DFT results

Formula & Symmetry & System & Method & Remark & Result & expt. \\
\hline
rhombohedral Fe$_{2}$Te$_{3}$ & R$\bar{3}$ & - & r²SCAN & - & net magnetization 0.9 μB/atom & - \\
kyanite (Al$_{2}$SiO$_{5}$) & P$\bar{1}$ & uniaxial [100] strain of -0.8% & r²SCAN & - & cell volume per atom 9 Å³ per atom & unstrained Al2SiO5 (P-1): volume = 9.14 Å³/atom (diffraction) \\
NiAs-type PtSb & P63/mmc & - & r²SCAN & - & bulk modulus B 138 GPa & - \\
trigonal RbCrS$_{2}$O$_{8}$ & P$\bar{3}$ & - & vdW-DF2 & - & formation energy -1.8 eV/atom & - \\
orthorhombic TaAu$_{2}$Pd & Pmmn & - & PET-OMat-S (machine-learned potential) & without LO-TO splitting & highest optical phonon frequency at Γ 188 1/cm & - \\
rhombohedral LaSn$_{2}$NbO$_{6}$ & R$\bar{3}$ & - & SevenNet-0 (machine-learned potential) & - & cell volume per atom 16 Å³ per atom & - \\
tetragonal Cd$_{2}$Be$_{3}$Se$_{5}$ & I$\bar{4}$m2 & - & revTPSS & - & hole effective mass (harmonic mean over directions) 0.348 m_0 & - \\
SiGe & P-6m2 & +1.5% biaxial strain in the (10-10) plane & Tersoff (force field) & - & lowest q = 0 optical phonon frequency ν$_{opt}$ (minus sign if imaginary) 84.79 1/cm & - \\
Ti4Mo3 & C2/m & - & GGA-PBEsol & - & formation energy -0.1 eV/atom & - \\
rhombohedral Ba$_{2}$SrRu$_{3}$O$_{9}$ & R$\bar{3}$m & P = 6 GPa & rSCAN & - & DOS within ~0.4 eV of E$_{F}$ 0.579 states/eV per atom & - \\
tetragonal YCuZnIn$_{2}$ & I4mm & - & HSE & doubtful: it includes the strain energy of another functional's geometry & formation energy -0.4 eV/atom & - \\
WPt4Ag3 & I4/mmm & - & EAM (force field) & - & cell volume per atom 16 Å³ per atom & - \\
half-Heusler ErNiSb & F-43m & - & HSEsol & - & max. atomic spin moment m$_{s}$ 3.012 μ_B & - \\
SbNO & I212121 & -4.5% uniaxial strain along [001], other dimensions held & GGA-PBEsol & - & calculated smallest valence-to-conduction band gap at the same k-point 1.281 eV & - \\
rhombohedral P$_{3}$Se$_{4}$ & R$\bar{3}$m & - & rVV10 & - & lowest q = 0 optical phonon frequency ν$_{opt}$ (minus sign if imaginary) -155.6 1/cm & - \\
Hf4MoGa & P4/mcc & - & GGA-PBEsol & - & DOS within ~0.4 eV of E$_{F}$ 0.932 states/eV per atom & - \\
orthorhombic Mg$_{2}$AlSi$_{2}$ & Immm & uniaxial [010] strain of +0.8% & HSE & - & DOS within ~0.2 eV of E$_{F}$ 0.285 states/eV per atom; elastic strain energy 0.492 meV per atom; tension-positive uniaxial stress 1.257 GPa & - \\
orthorhombic Mg$_{2}$AgH$_{5}$ & Cmcm & - & HSE & - & formation energy 0.0 eV/atom & - \\
rutile-type PdF2 & P42/mnm & started as rutile & r²SCAN & doubtful & c 3.571 Å & a = 4.94, c = 3.387 Å (rutile type) \\
rhombohedral ordered Hg$_{0.2}$Zn$_{0.8}$S$_{0.4}$Se$_{0.6}$ & R3m & biaxially strained by -1.6% in the (10$\bar{1}$0) plane & HSE & - & relative change in the (10$\bar{1}$0) interplanar spacing 1.437 % & - \\
trigonal Hf$_{2}$TaZrS$_{8}$ & P3m1 & - & r2SCAN+rVV10 & - & single-crystal elastic constant C33 39.63 GPa; single-crystal elastic constant C44 11.42 GPa; Hill-averaged Poisson ratio 0.219 & - \\
CrB3 & R-3m & - & TM & - & cell volume per atom 7 Å³ per atom & - \\
monoclinic Ca$_{2}$HgO$_{2}$Br$_{2}$ & C2/m & - & r²SCAN & - & hole effective mass (harmonic mean over directions) 1.149 m_0 & - \\
Sc4Ga2O & I4/mmm & - & MACE-MPA-0 (machine-learned potential) & - & polycrystalline shear modulus in the Voigt-Reuss-Hill approximation 37.76 GPa; VRH-averaged elastic modulus E 97.92 GPa; single-crystal elastic constant C11 151.6 GPa; single-crystal elastic constant C12 56.98 GPa; single-crystal elastic constant C13 44.57 GPa; single-crystal elastic constant C33 130.3 GPa & - \\
trigonal ordered TaWS$_{3.5}$Te$_{0.5}$ & P3m1 & - & revTPSS & - & DOS within ~0.4 eV of E$_{F}$ 0.409 states/eV per atom & - \\
1T-NbSe$_{2}$ & P$\bar{3}$m1 & - & vdW-DF3-opt2 & - & cell volume per atom 22 Å³ per atom & NbSe2 (P-6m2): volume = 22.24 Å³/atom (diffraction) \\
monoclinic ordered Mg$_{0.2}$Cd$_{0.4}$Hg$_{0.4}$Se & C2/m & - & GGA-PBEsol & - & cell volume per atom 22 Å³ per atom & - \\
tetragonal TaCoNi$_{2}$ & P4/mmm & - & HSE12s & - & bulk modulus B 259 GPa & - \\
tetragonal NbMo$_{7}$ & P4/mmm & P = 5 GPa & HSE & - & DOS within ~0.2 eV of E$_{F}$ 0.383 states/eV per atom & - \\
tetragonal ZrPt$_{3}$ & I4/mmm & - & r²SCAN & - & calculated band gap E$_{g}$ 0.0 eV & - \\
NbS$_{2}$ & - & free-standing 2D crystal, -1% in-plane uniaxial strain perpendicular to the shortest lattice vector & WC & without LO-TO splitting & highest optical phonon frequency at Γ 403 1/cm & - \\
trigonal KInBiH & P3m1 & - & vdW-DF2 & - & cell volume per atom 32 Å³ per atom & - \\